Simulation summary

## GeBPO5 in Pna21
r²SCAN+rVV10 results
density: 2.95 g/cm³
energy above competing phases: 68 meV/atom
cohesive energy: 5.70 eV/atom

## manganese gold antimonide (Mn₂Au₃Sb₃) in P3₁
r²SCAN+rVV10 results
volume: 23.4 Å³ per atom

## indium(III) antimonide in R3̄m
r²SCAN+rVV10 results
bulk modulus: 43 GPa
experiment: InSb (F-43m): bulk modulus 46.9 GPa

## Bi₂GeS₅ in Cmc2₁
r²SCAN+rVV10 results
theoretical least direct gap: 1.15 eV

## tin niobium oxide (SnNb₂O₇) in Cc
r²SCAN+rVV10 results
formation energy: -2.53 eV per atom

## barium thorium zirconium nitride (Ba₂ThZr₄N₈) in R3̄m
r2SCAN meta-GGA results
density: 7.19 g/cm³
energy above competing phases: 232 meV/atom
cohesive energy: 6.23 eV/atom

## palladium indium selenide (PdIn₂Se₄) in P2₁/c
r²SCAN+rVV10 results
theoretical band gap: 0.78 eV

## Zr-Mn-Sn compound ZrMnSn in Pnma
r2SCAN meta-GGA results
largest atomic moment: 3.76 μB
magnetisation: 0.00 T
size of the spin polarisation at Fermi level: 0.00 %
lead of parallel spins over the best other order: -35 meV per magnetic atom

## tantalum iridium silicide (Ta₂Ir₅Si) in I4/mmm
r2SCAN meta-GGA results
formation energy: -0.67 eV per atom

## WOI₂ in P1̄
r²SCAN+rVV10 results
theoretical band gap: 0.00 eV

## MnRuAs in P-62m, transition: Curie
r²SCAN disordered spins results
mean-field Curie temperature from disordered spins: 884 K

## Mn-Fe-Pd compound Mn₃FePd₄ in Cmmm
r2SCAN meta-GGA results
volume: 14.5 Å³ per atom

## copper magnesium indium sulfide (Cu₂MgIn₂S₅) in Cm
HSE06 hybrid DFT results
magnetic moment: 0.00 μB per atom

## lithium calcium manganese nitride (Li₃CaMnN₃) in R3̄
r2SCAN meta-GGA results
largest atomic moment: 1.62 μB
magnetisation: 0.00 T
lead of parallel spins over the best other order: -93 meV per magnetic atom

## Er2Al3N5 in Pca21
r2SCAN meta-GGA results
density: 6.63 g/cm³
energy above competing phases: 64 meV/atom

## tin(II) nitride in P3̄m1
r²SCAN+rVV10 results
formation energy: 0.41 eV per atom

## LiBa4MnWTeO12 in P-3m1
r²SCAN+U results
formation energy: -2.59 eV per atom

## Ni9Sn in P4/m, (110) surface
r2SCAN meta-GGA results
surface energy: 2.14 J/m²

## boron nitride in Amm2
r2SCAN meta-GGA results
volume: 13.3 Å³ per atom
experiment: BN (F-43m): volume 5.91 Å³/atom (diffraction)

## KTlRhMo₂O₃(PO₄)₃ in P2₁/m
r²SCAN+U results
largest atomic moment: 0.44 μB
magnetisation: 0.00 T
lead of parallel spins over the best other order: -76.2 meV per magnetic atom

## YBiCoS5 in P-1, no spin
r²SCAN+rVV10 results
volume: 20.8 Å³ per atom

## BaSrRuNbO₆ in F4̄3m, (111) face
r2SCAN meta-GGA results
surface energy: 1.53 J/m²

## titanium telluride (Ti₅Te₆) in P3̄1c, non-spin-polarized
r²SCAN+rVV10 results
formation energy: -0.79 eV per atom

## CaCoCH in P4₂/mmc
r2SCAN meta-GGA results
magnetic moment: 0.00 μB per atom

## magnesium zinc selenide (MgZn₃Se₄) in Pmn2₁
HSE06 hybrid DFT results
theoretical least direct gap: 2.73 eV

## Ta2NiH3 in Pna21
r2SCAN meta-GGA results
density: 13.34 g/cm³
energy above competing phases: 21 meV/atom
cohesive energy: 4.79 eV/atom
states at Fermi level: 0.39 per eV per atom

## Sn₂PO₄ in P3̄
r²SCAN+rVV10 results
density: 3.83 g/cm³
energy above competing phases: 139 meV/atom
cohesive energy: 4.87 eV/atom
states at Fermi level: 0.06 per eV per atom

## Cd2AsSe4F in P21/m
r²SCAN+rVV10 results
theoretical band gap: 0.71 eV

## Mn2NbSi in Fm-3m, (331) surface
r²SCAN+rVV10 results
surface energy: 2.30 J/m²

## zirconium titanium chromium germanide (ZrTiCr₂Ge₂) in Pmn2₁, (112) face
r2SCAN meta-GGA results
surface energy: 1.79 J/m²

## Tl₂PoTe₃ in C2/m
r²SCAN with spin-orbit coupling results
band gap by r2SCAN with spin-orbit coupling: 0.00 eV

## ScTiVN3 in Imm2
r2SCAN meta-GGA results
largest atomic moment: 1.55 μB
magnetisation: 0.00 T
lead of parallel spins over the best other order: -197 meV per magnetic atom